First-principles data

Formula; Space group; Functional; Atomic volume [Å^3/atom]; expt.
Nb-Pt compound NbPt2; #71; GGA-PBE; 16.1; volume 15.60 Å³/atom (diffraction)
InSe; Pnnm; GGA-PBE; 28.8; -
Pd-Ni compound PdNi3; #47; MEAM (force field); 12.1; -
Ga4 P3 Sb1; #215; WC; 22.4; -
C1 Ge3 Si4; #215; GGA-PBE; 18.4; -
hcp gadolinium; #194; GGA-PBEsol; 31.3; volume 33.10 Å³/atom (diffraction)
O4 Si1 Sn1; #20; r²SCAN; 16.1; -
Ga3As2Sb; Imm2; GGA-PBE; 25.9; -